Simulation summary

Calculations on CsPbIF2 [P4/mmm, no. 123] with DFT-PBE (remark: without LO-TO splitting) yield a highest Γ-point phonon frequency of 109 cm^-1.
Calculations on Sc2Ni2SnTe [R3m] with mBJ (remark: doubtful: the gap is so narrow that the bands may be inverted) yield a hole effective mass mh* harmonically averaged over directions of 0.426 m₀.
With optB88-vdW, we obtain for PbBi [P4/mmm] an electronic density of states near the Fermi level (within about 0.2 eV) of 0.535 states/eV per atom.
Calculations on cubic CsO4Cl ((001)-plane biaxial strain: +0.8%) with PBE0@PBE yield a theoretical band gap Eg of 7.9 eV.
Calculations on clinoenstatite-type MgGeO3 (+3.6% uniaxial strain parallel to [001]) with DFT-PBEsol yield a theoretical direct band gap of 2.593 eV. In the lab, unstrained MgGeO3 (Pbca) shows an optical gap of 5.68 eV (polycrystal, 295 K, diffuse reflectance).
With DFT-PBE, we obtain for SrBaTi2O6 [Fm-3m, no. 225] a theoretical direct band gap of 1.791 eV. In experiments on SrBaTi2O6 (alloy, Pm-3m), the smallest direct gap is 3.96 eV (film, optical transmittance).
Calculations on TaW3 [Cmmm] with DFT (LDA) yield a ΔHf of -0.1 eV/atom.
Calculations on cubic antiperovskite Ca3NAs with DFT-PBEsol yield a density ρ of 3.323 g/cm^3, an average nearest-neighbor distance of 2.550 Å, an a-axis lattice constant of 4.711 Å and a mean distance d_avg of the 12 nearest atoms from the As site of 3.331 Å.
Calculations on CsTlBrF2 [Imm2, no. 44] with HSE06@PBE yield a theoretical band gap Eg of 3.3 eV.
With PET-OMat-S (machine-learned potential), we obtain for WMo [Cmmm, no. 65] ((100)-plane biaxial strain: +2%) an average volume per atom of 16 A^3/atom.
With LDA (VWN), we obtain for MoFe2B4 [Immm, no. 71] (+1.5% uniaxial strain parallel to [001]) a theoretical band gap Eg of 0.0 eV.
Calculations on PbSiGe2 [P3m1, no. 156] (at a pressure of 6 GPa) with PW91 yield a theoretical band gap Eg of 0.0 eV.
With GW (G₀W₀@PBE), we obtain for AuScSn2O6 [Pmm2, no. 25] (at a pressure of 2.5 GPa) a theoretical direct band gap of 2.268 eV.
Calculations on 1T-SnSSe with PBE+D3(BJ) (remark: without LO-TO splitting) yield a highest Γ-point phonon frequency of 307 cm^-1.
With rev-vdW-DF2, we obtain for Ge2SbGaS5 [P3m1, no. 156] an average volume per atom of 21 A^3/atom.
Calculations on Zn2SSe [P-4m2] (-1.2% uniaxial strain along [001]) with PBEsol+U yield an average volume per atom of 21 A^3/atom.
Calculations on NiO [R-3m] with revTPSS yield a maximum local spin moment of 1.417 Bohr magnetons. As measured, it has an ordered moment of 2 μB (rhombohedral, for Ni, neutron diffraction).
Calculations on HfTiNb2C2N2 [P3m1, no. 156] (-1% uniaxial strain parallel to [11-20]) with AM05 yield an average volume per atom of 11 A^3/atom.
With CHGNet 0.3.0 (machine-learned potential), we obtain for TiMo [Cmmm, no. 65] an average volume per atom of 16 A^3/atom.
With DFT-PBE, we obtain for Al6NP5 [C222, no. 21] a ΔHf of -0.7 eV/atom.
With PET-OMat-S (machine-learned potential), we obtain for Al5N3P2 [R-3m, no. 166] a Hill shear modulus of 75.89 GPa, an isotropic Young's modulus in the Voigt–Reuss–Hill (VRH) scheme of 197.0 GPa, a second-order elastic constant C11 of 238.7 GPa, a second-order elastic constant C12 of 136.8 GPa, a second-order elastic constant C13 of 90.01 GPa and a second-order elastic constant C33 of 358.4 GPa.
Calculations on Sc2Mg [P6_3/mmc, no. 194] with DFT-PBEsol yield a ΔHf of 0.1 eV/atom.
Calculations on CaZn5O6 [R3, no. 146] with SevenNet-0 (machine-learned potential) yield a min. optical phonon freq. at Γ (imag. as negative) of 94.01 cm^-1.
With DFT-PBE, we obtain for NiPtAg2Co4 [P4/mmm, no. 123] an electronic density of states near the Fermi level (within about 0.4 eV) of 1.415 states/eV per atom, a near-EF spin polarization of -76.86 % and a maximum local spin moment of 1.743 Bohr magnetons.
With PET-OMat-S (machine-learned potential), we obtain for TaV7N8 [Fmm2, no. 42] a ΔHf of -1.2 eV/atom.
Calculations on Sn4Hf3GeN8 [Pm, no. 6] ((100)-plane biaxial strain: -0.5%) with DFT (LDA) yield a hole effective mass mh* harmonically averaged over directions of 0.610 m₀, a strain energy of 0.367 meV atom⁻¹ and an average of the two in-plane principal stresses (tension taken as positive) of -0.617 GPa.
Calculations on monoclinic ZrO2 [P2_1/c, no. 14] (+0.75% uniaxial strain parallel to [010]) with DFT-PBEsol yield an average volume per atom of 12 A^3/atom. When unstrained ZrO2 (P21/c) is measured, the volume is 11.70 Å³/atom (diffraction).
With DFT (r2SCAN), we obtain for TaNbRu6 [P4/mmm, no. 123] (-0.75% uniaxial strain parallel to [100]) a unit cell dimension c of 7.749 Å, a density ρ of 12.57 g/cm^3, an average nearest-neighbor distance of 2.732 Å, a shortest center-to-vertex distance in the Ru coordination polyhedron of 2.732 Å, a distance from Ru to its farthest first-shell neighbor of 2.747 Å and a mean transverse strain ε_trans of 0.288 %.
Calculations on MgZnSe2 [R3m] (-0.75% biaxial strain in the (0001) plane) with HSE06@PBE yield a theoretical direct band gap of 2.798 eV.
With DFT-PBEsol, we obtain for TiTa [P-3m1, no. 164] an average volume per atom of 17 A^3/atom.
Calculations on open-framework Si (Si24) [Cmcm, no. 63] ((001)-plane biaxial strain: -2.25%) with PET-OMat-S (machine-learned potential) yield a strain energy of 12.96 meV atom⁻¹ and an average of the two in-plane principal stresses (tension taken as positive) of -4.253 GPa.
With DFT-PBEsol, we obtain for ZrW3TiC5 [R3m] (at 3 GPa) an a-axis lattice constant of 3.103 Å, a unit cell dimension c of 37.86 Å, a density ρ of 11.85 g/cm^3, an average nearest-neighbor distance of 2.170 Å, a shortest center-to-vertex distance in the W coordination polyhedron of 2.155 Å and a distance from W to its farthest first-shell neighbor of 2.188 Å.